Simulation summary

GGA-PBEsol gives rock-salt ZrN (space group Fm-3m) (at 10 GPa) an elastic constant C44 of 123.3 GPa, a Poisson's ratio (Hill average) of 0.268, a longitudinal speed of sound in a polycrystal of 8.406 km/s, a transverse speed of sound in a polycrystal of 4.732 km/s and an elastic Debye temperature of 696.3 K. Experimentally, ZrN (B1, Fm-3m) at ambient pressure has a Debye temperature of 515 K (calorimetric, computed per mole of metal atoms only, low-temperature specific heat). Experimentally, ZrN (Fm-3m) at ambient pressure has a C44 of 138 GPa (295 K, neutron scattering) and a Poisson's ratio of 0.25. rVV10 gives GaAl2BN4 (space group I-42m) (+0.8% biaxial strain in the (100) plane) a mean electron effective mass of 0.41 electron masses.